VPt2Se4Te2 in C2/m by HSE06 hybrid DFT → density of states within about 0.2 eV of the Fermi energy 0.207 states/eV per atom, spin polarisation near the Fermi level 12.75 %, largest single-site spin moment (m$_{max}$) 1.901 μ_B
monoclinic ZrPt$_{2}$S$_{2}$Se$_{4}$ in C2/m by rVV10 → lowest ω$_{opt}$(Γ) (< 0 if imaginary) -65.34 cm^-1
rhombohedral In$_{2}$Sc$_{3}$N$_{5}$ in R3m, in the Ga$_{2}$Sc$_{3}$N$_{5}$ lattice by r2SCAN meta-GGA → calculated E$_{g}$ 2.22 eV
tetragonal LaAgMgAl$_{4}$ in P4/mmm by HSE12s → bulk modulus K 64 GPa
monoclinic BaHfS$_{3}$ in C2/m by HSE06 hybrid DFT → calculated E$_{g}$ (direct) 1.299 eV, reciprocal of the direction-averaged inverse hole effective mass 0.543 m_0
rhombohedral Au$_{2}$PtZn$_{4}$ in R-3m by r2SCAN meta-GGA → density 12.45 g/cc, ⟨d$_{NN}$⟩ 2.590 Å, lattice parameter along the a axis 4.318 Å, cell parameter along the c axis 21.08 Å, avg. NN distance at the Pt site (14 neighbors) 2.838 Å
trigonal ZrTi$_{2}$Se$_{6}$ in P-3m1, uniaxial [1-100] strain of -3.6% by HSE06+D3(BJ) → volume per atom 20.9 Å3/atom
SrCa2Tl2As4 in C2/m by HSE06 hybrid DFT → volume per atom 30.1 Å3/atom
tetragonal Sc$_{3}$O$_{4}$Br in P4/mmm by r2SCAN meta-GGA → lowest ω$_{opt}$(Γ) (< 0 if imaginary) -59.68 cm^-1, orientationally averaged electronic relative permittivity ε$_{r}$,∞ 4.531, polarization-averaged long-wavelength refractive index 2.129, Δn (n$_{e}$ − n$_{o}$) -0.253
orthorhombic PtPbS in Pca2$_{1}$ by DFT (PBEsol) → calculated E$_{g}$ 0.00 eV
trigonal NbWSSe$_{3}$ in P3m1 by rVV10 → density of states within about 0.2 eV of the Fermi energy 0.491 states/eV per atom, isotropic shear modulus μ (Hill approximation) 27.21 GPa, VRH-averaged elastic modulus E 69.29 GPa, C11 159.4 GPa, C12 47.23 GPa, C13 13.18 GPa
monoclinic Sn$_{5}$S$_{2}$Te$_{3}$ in Cm, (001) plane strained biaxially by +2% by DFT-LDA → volume per atom 28.1 Å3/atom
ScGa2N3 in Cmc21 by DD-r²SCANH → calculated E$_{g}$ 4.08 eV
Sc2Ni2Ga in Immm, on the lattice of Sc2Ni2Si by r2SCAN meta-GGA (remark: doubtful: the average over energy may be far from the value at the Fermi level itself, and can even change the other way) → density of states within about 0.2 eV of the Fermi energy 0.701 states/eV per atom
monoclinic MgCd$_{3}$SeTe$_{2}$S in Pm by r2SCAN meta-GGA → lattice parameter along the a axis 7.643 Å, cell parameter along the b axis 4.425 Å, cell parameter along the c axis 7.643 Å, density 4.954 g/cc, ⟨d$_{NN}$⟩ 2.620 Å, conventional unit cell angle β 109.3 deg
rhombohedral RhPdO$_{2}$ in R-3m by optB88-vdW → calculated E$_{g}$ 0.00 eV; vs expt.: band gap = 0 eV (metallic, no gap)
tetragonal Y$_{4}$PdZn in P4/mmm by rSCAN → density of states within about 0.2 eV of the Fermi energy 1.006 states/eV per atom
Pb2STe in R-3m by HSE06 hybrid DFT → calculated E$_{g}$ (direct) 0.912 eV
cubic MgTiIrGa in F-43m, uniaxial [111] strain of +1% by mTASK → calculated E$_{g}$ (direct) 1.643 eV
rhombohedral Mg$_{2}$Hg$_{2}$ZnS$_{5}$ in R3m, (11-20) plane strained biaxially by -2.25% by r2SCAN meta-GGA → calculated E$_{g}$ (direct) 0.909 eV
tetragonal HfPdZn$_{2}$ in P4/mmm by DFT-LDA → density of states within about 0.2 eV of the Fermi energy 0.591 states/eV per atom, average Fermi velocity 5.368 10⁵ m/s
orthorhombic HfSiGe$_{2}$O$_{8}$ in Pmmm by r2SCAN meta-GGA → volume per atom 9.9 Å3/atom
rhombohedral WMoSi$_{3}$C$_{5}$ in R3m by HSE06 hybrid DFT → calculated E$_{g}$ 0.00 eV
rhombohedral BaSrBiBr in R-3m by DFT (PBEsol) → bulk modulus K 26 GPa